## monoclinic Sr<sub>2</sub>CrNbO<sub>6</sub> [C2/m], +1% uniaxial strain along [010]
DFT-HSE06 results
remark: not the ground state
magnetic moment: 0.30 μB/atom

## triclinic MnPSe<sub>4</sub> [P-1]
DFT (LDA) results
magnetic moment: 0.36 μB/atom

## trigonal VSnS<sub>2</sub>Se<sub>2</sub> [P-3m1], +1% biaxial strain in the (0001) plane
OFR2 results
magnetic moment: 0.17 μB/atom

## Pr₂Co₃CuB₄ [#21]
DFT-PBEsol results
magnetic moment: 0.43 μB/atom

## monoclinic Fe<sub>2</sub>Bi<sub>2</sub>O<sub>7</sub> [C2/m]
DFT-r2SCAN results
magnetic moment: 0.73 μB/atom

## cubic Ni<sub>2</sub>SnO<sub>4</sub> [Fd-3m]
LMBJ results
remark: not the ground state
magnetic moment: 0.57 μB/atom

## NiCu2Al [P4/mmm], on the lattice of TiCu2Al
DFT (LDA) results
magnetic moment: 0.00 μB/atom

## monoclinic VAu<sub>4</sub> [C2/m]
DFT-HSE06 results
magnetic moment: 0.00 μB/atom
expt.: VAu4 (Ni4Mo type, I4/m): saturation moment per atom = 0.184 μB

## L12 VPt<sub>3</sub>, +2% uniaxial strain along [111]
vdW-DF-cx results
remark: doubtful
magnetic moment: 0.31 μB/atom
expt.: unstrained VPt3 (Pm-3m): saturation moment per atom = 0.025 μB (4.2 K, high-field magnetization to 150 kOe)

## hexagonal VMoSe<sub>2</sub>Te<sub>2</sub> [P-6m2]
EV93 results
magnetic moment: 0.17 μB/atom

## cubic AgNi [Pm-3m]
r²SCAN+SOC results
magnetic moment: 0.17 μB/atom

## tetragonal CaMn<sub>2</sub>Sn<sub>2</sub> [I4/mmm], on the lattice of BaMn2Sn2
PBEsol+SOC results
magnetic moment: 0.00 μB/atom

## SrMnF6 [R-3m]
DFT-r2SCAN results
magnetic moment: 0.38 μB/atom

## EuAgSeF [P4/nmm]
DFT-HSE06 results
magnetic moment: 1.75 μB/atom

## monoclinic CoC<sub>2</sub>N<sub>2</sub>S<sub>2</sub> [C2/m]
DFT-r2SCAN results
magnetic moment: 0.43 μB/atom

## tetragonal MnPtCu<sub>2</sub> [I4/mmm], +4.5% uniaxial strain along [110], other dimensions held
DFT-PBEsol results
magnetic moment: 1.03 μB/atom